r2SCAN+D3 run on LiClO₄ in Pnma, no. 62 finished: length of lattice vector a = 8.618 Å, unit-cell edge length b = 6.684 Å, unit-cell parameter c = 4.783 Å; vs observed: a = 8.645, b = 6.851, c = 4.825 Å (173 K, diffraction, on the paper's own axes)
DFT-HSE06 run on defect chalcopyrite HgGa₂Se₄ finished: calculated minimum direct energy gap = 1.86 eV; vs observed: smallest direct gap 1.95 eV (thiogallate, 300 K, optical)
PBE+D3 run on cubic Laves phase LaAl2 in Fd-3m finished: polycrystalline shear modulus G = 49.5 GPa, isotropic Young's modulus = 121 GPa, effective isotropic Poisson ratio = 0.220, elastic constant C11 = 149 GPa, elastic constant C12 = 33.5 GPa, elastic constant C13 = 33.5 GPa; vs observed: C11 144 GPa
revPBE run on Cd2Re2O7 in Fd-3m finished: mean atomic volume = 12.8 Å³ per atom; vs observed: volume 12.13 Å³/atom (diffraction)
optB88-vdW run on rock-salt CrN (remark: in its own antiferromagnetic order) finished: magnetic moment = 0.00 Bohr magnetons per atom
vdW-DF-cx run on BaHgS₂ in Pmc2₁, no. 26 finished: mean atomic volume = 27.3 Å³ per atom; vs observed: volume 27.86 Å³/atom (296 K, diffraction)
r2SCANh run on Ti2InC in P63/mmc finished: mean atomic volume = 14.9 Å³ per atom
r2SCAN-L run on CsCuS₆ in P-1, no. 2 finished: mean atomic volume = 26.0 Å³ per atom; vs observed: volume 25.24 Å³/atom (diffraction)
G0W0@HSE06 run on KNb₃O₈ in Cmcm, no. 63, using the r²SCAN-relaxed structure finished: calculated minimum direct energy gap = 5.23 eV
BEEF-vdW run on Cs₂CuCl₄ in Pnma, no. 62 (remark: in its own antiferromagnetic order) finished: magnetic moment = 0.00 Bohr magnetons per atom; vs observed: Cs2CuCl4 (tetragonal layered, I4/mmm): saturation moment per atom 0.1557 μB (in the basal plane, 2 K, SQUID magnetization)
LAK run on D03 Fe₃Ga in Fm-3m, no. 225 finished: magnetic moment = 2.10 Bohr magnetons per atom
PET-MAD (a learned potential that was trained on r2SCAN), at its own relaxed structure and not DFT's run on c-In₂O₃ finished: enthalpy of formation = -1.85 eV atom⁻¹; vs observed: formation enthalpy -221.3 kcal/mol, or -1.919 eV/atom (298 K)
PET-OMATPES (a learned potential that was trained on r2SCAN), at its own relaxed structure and not DFT's run on alpha-TiPd finished: enthalpy of formation = -0.56 eV atom⁻¹
optB88-vdW run on 211 MAX phase Nb₂AlC finished: length of lattice vector a = 3.123 Å, unit-cell parameter c = 13.899 Å; vs observed: a = 3.1, c = 13.8 Å (MAX phase)
HSEsol run on wolframite-type InTaO₄ finished: mean atomic volume = 11.8 Å³ per atom; vs observed: volume 11.98 Å³/atom (diffraction)
revTPSS run on CuSe3Br in Pmna finished: length of lattice vector a = 14.344 Å, unit-cell edge length b = 4.665 Å, unit-cell parameter c = 7.616 Å; vs observed: a = 14.363, b = 4.488, c = 7.696 Å (diffraction, on the paper's own axes)
PET-OMATPES (a learned potential that was trained on r2SCAN), at its own relaxed structure and not DFT's run on ZrIrSn in P-62c, no. 190 finished: mean atomic volume = 19.3 Å³ per atom; vs observed: ZrIrSn (P-62m): volume 18.88 Å³/atom (diffraction)
rVV10 run on wurtzite CdS finished: elastic constant C33 = 86.0 GPa, elastic constant C44 = 12.9 GPa, elastic constant C66 = 14.3 GPa; vs observed: C33 94.4 GPa, C44 15 GPa (greenockite, 298 K), C66 16.3 GPa
revTPSS run on rock-salt SrTe in Fm-3m, no. 225 finished: polycrystalline shear modulus G = 21.3 GPa, isotropic Young's modulus = 52.7 GPa, effective isotropic Poisson ratio = 0.237, elastic constant C11 = 81.1 GPa, elastic constant C12 = 9.6 GPa, elastic constant C13 = 9.6 GPa
r2SCAN+D3 run on Nb₂SnC MAX phase finished: length of lattice vector a = 3.247 Å, unit-cell parameter c = 13.735 Å; vs observed: a = 3.243, c = 13.774 Å (293 K, powder XRD)
vdW-DF3-opt2 run on zircon-type DyVO₄ finished: length of lattice vector a = 7.130 Å, unit-cell parameter c = 6.275 Å; vs observed: a = 7.143, c = 6.313 Å (zircon)
B3LYP run on NbFeSb in F-43m finished: elastic constant C33 = 323 GPa, elastic constant C44 = 63.0 GPa, elastic constant C66 = 63.0 GPa
HSE06+D3 run on TmNi₂B₂C in I4/mmm, no. 139 (remark: 4f moments left out) finished: magnetic moment = 0.00 Bohr magnetons per atom
BLYP run on RbH₂PO₄ in I-42d, no. 122 finished: enthalpy of formation = -1.79 eV atom⁻¹; vs observed: formation enthalpy -1569.7 kJ/mol (298 K)
vdW-DF-cx run on ZnWO4 in P2/c finished: mean atomic volume = 11.0 Å³ per atom; vs observed: volume 11.07 Å³/atom (293 K, diffraction)
BEEF-vdW run on CsCl-type CsAu in Pm-3m finished: mean atomic volume = 45.3 Å³ per atom; vs observed: volume 38.60 Å³/atom (293 K, diffraction)
PBE+D3 run on BIBO (BiB₃O₆) (remark: of the electrons alone, at long wavelengths) finished: real part of the refractive index = 1.88, optical anisotropy Δn = 0.197; vs observed: refractive index 1.757 (single crystal, at 1064 nm, least principal value, 298 K)
PBE0 run on rock-salt SrO in Fm-3m, on the r2SCAN structure finished: calculated minimum direct energy gap = 5.63 eV; vs observed: smallest direct gap 5.79 eV (NaCl type, single crystal, 2 K, direct gap at X point)
r2SCAN0 run on K₂PdSe₁₀ in Pbam, no. 55 finished: mean atomic volume = 30.3 Å³ per atom
DFT-PBEsol run on Na₂ZnGe₂Se₆ in I4/mcm, no. 140 finished: calculated minimum direct energy gap = 1.31 eV
BLYP run on B1 AgBr (remark: of the electrons alone, at long wavelengths) finished: real part of the refractive index = 2.36, optical anisotropy Δn = 0.000; vs observed: refractive index 2.253 (bromargyrite (halite type), at 589 nm)
DD-r2SCANH with spin-orbit coupling run on RbPSe6 in Pca21, on the r2SCAN+rVV10 structure finished: calculated minimum direct energy gap = 2.93 eV